Q: What does r²SCAN+rVV10 give for C6H10F6N2Si [P2/c, #13]?
A: The electric field gradient V_zz at N is 3.05 ×10²¹ V/m², the quadrupole asymmetry parameter for nitrogen is 0.04, the N NQCC (absolute value) is 1.51 MHz, the N NQR frequency ν_NQR (highest line) is 1.15 MHz, the electric field gradient V_zz at Si is 0.126 ×10²¹ V/m² and the quadrupole asymmetry parameter for silicon is 0.17.

Task: estimate the r²SCAN result for ZnPt2Ni [Cmmm, #65].
Answer: abs(m_spin) on Ni (SOC) 0.87 μ_B, abs(m_spin) on Pt (SOC) 0.17 μ_B and total spin mag. moment incl. SO coupling 1.11 μB per formula unit

Q: What does r²SCAN give for GaIr2Ti3 [P4/mmm, #123]?
A: The ρλ along the worst axis is 47.4 ×10⁻¹⁶ Ω m².

Task: estimate the r²SCAN+rVV10 result for C11H10ClCuN3O2 [P-1].
Answer: valence band effective density of states N_v at room temperature 2.7e+20 cm^-3, energy separation to the next valence band of the same spin 0.01 eV and energy separation between the spin-up and spin-down valence-band maxima 0.17 eV

Q: What does HSE give for TiNp2Tl2Se6 [C2/m, #12]?
A: The calculated smallest direct gap is 0.82 eV.

Q: What does r²SCAN give for Ga3FeMg2 [Cmcm, #63]?
A: The volume per atom is 16 Å³/atom.

Q: What does r²SCAN+rVV10 give for CoNiP2S6 [C2, #5]?
A: The shear elastic modulus is 24.2 GPa, the Young's modulus (Y) is 60.2 GPa, the Poisson ratio is 0.25, the ρ is 3.30 g/cm^3, the bulk modulus is 29.7 GPa and the elastic anisotropy index Aᵁ is 5.7.

Task: estimate the r²SCAN result for Sn3In4AuBa2 [P-4m2, #115].
Answer: Fermi-level DOS including spin-orbit effects 0.33 per eV per atom

Task: estimate the r²SCAN result for CuIrNi2Sc4 [R-3m, #166].
Answer: optical dielectric constant (real part, 633 nm) -2.7 and imaginary part of the dielectric function at 633 nm 8.8

Experimentally, V2Cu2O7 (P-1) has a bulk modulus of 67 GPa (give or take 8, at room temperature, by x-ray diffraction under pressure, on a single crystal). Experimentally, V2Cu2O7 (β (ziesite), C2/c) has a density of 3.869 g/cm³ (calculated from X-ray cell).
Q: What does r²SCAN give for γ-V2Cu2O7?
A: The shear elastic modulus is 39.0 GPa, the Young's modulus (Y) is 100 GPa, the Poisson ratio is 0.29, the ρ is 4.24 g/cm^3, the bulk modulus is 70.5 GPa and the elastic anisotropy index Aᵁ is 1.2.

Task: estimate the r²SCAN result for BiPd6Sb [Pmma, #51].
Answer: palladium 4d density of states at the Fermi energy per eV per palladium atom 0.39, bismuth 6s density of states at the Fermi energy per eV per bismuth atom 0.13, bismuth 6p density of states at the Fermi energy per eV per bismuth atom 0.47, antimony 5s density of states at the Fermi energy per eV per antimony atom 0.17 and antimony 5p density of states at the Fermi energy per eV per antimony atom 0.49

Task: estimate the r²SCAN+rVV10 result for CuAg2BrCl2 [Cmc2_1, #36].
Answer: energy above the ground-state hull 40 meV per atom, cohesive energy (E_coh) 2.97 eV atom⁻¹ and ρ 5.27 g/cm^3

Q: What does r²SCAN give for NpNa2KF6 [R3, #146]?
A: The abs(m_spin) on Np (SOC) is 3.28 μ_B and the total spin mag. moment incl. SO coupling is 3.87 μB per formula unit.

Q: What does r²SCAN give for In3CoLa3Ge2 [P-62m, #189]?
A: The volume per atom is 24 Å³/atom.

Task: estimate the r²SCAN result for InYLa4 [P2_1/m, #11].
Answer: calculated VBM–CBM gap 0.0 eV

Task: estimate the r²SCAN result for Co2HoB2 [I4/mmm, #139].
Answer: holmium 5d density of states at the Fermi energy per eV per holmium atom 0.31, cobalt 3d density of states at the Fermi energy per eV per cobalt atom 0.35 and boron 2p density of states at the Fermi energy per eV per boron atom 0.15

Q: What does r²SCAN give for Zn9Mg2Ba [R-3m, #166]?
A: The Ba 5p PDOS per atom integrated over occupied states is 6.0, the band center ε_5p − E_F of occupied Ba states is -13.55 eV, the Zn 3d PDOS per atom integrated over occupied states is 10 and the band center ε_3d − E_F of occupied Zn states is -7.76 eV.

Q: What does r²SCAN give for NiNa2KO2 [I4/mmm, #139]?
A: The volume per atom is 16 Å³/atom.

Task: estimate the r²SCAN result for Yb2CdO6S [P-1, #2].
Answer: calculated E_g (with SOC) 0.00 eV

Q: What does r²SCAN give for InPtNd [P-62m, #189]?
A: The K_0 is 102 GPa.

Q: What does r²SCAN+rVV10 give for Rb3PrPm2S6 [C2/m]?
A: The m*_DOS (electrons) is 1.4 m0, the effective DOS N_c (T = 300 K) is 4e+19 cm^-3, the gap to the next-higher conduction band is 0.45 eV, the effective mass of holes is 0.99 m0, the density-of-states mass m_d* for holes is 1.8 m0 and the valence band effective density of states N_v at room temperature is 6.1e+19 cm^-3.

Q: What does r²SCAN+U give for NiBiSr2O6 [P2_1/c, #14]?
A: The elastic stiffness constant C46 is 7.6 GPa.

Task: estimate the r²SCAN result for ZrU3Na4N8 [R-3m, #166].
Answer: net magnetic moment μ 0.0 μB/atom

Task: estimate the r²SCAN+rVV10 shifted to the HSE06 gap result for MgCeCl6 [C2/m, #12].
Answer: b-axis refractive index at 589 nm 1.92, RI at 589 nm (47° from the c axis) 2.04 and refractive index at 589 nm for light polarized at 30° to a 2.05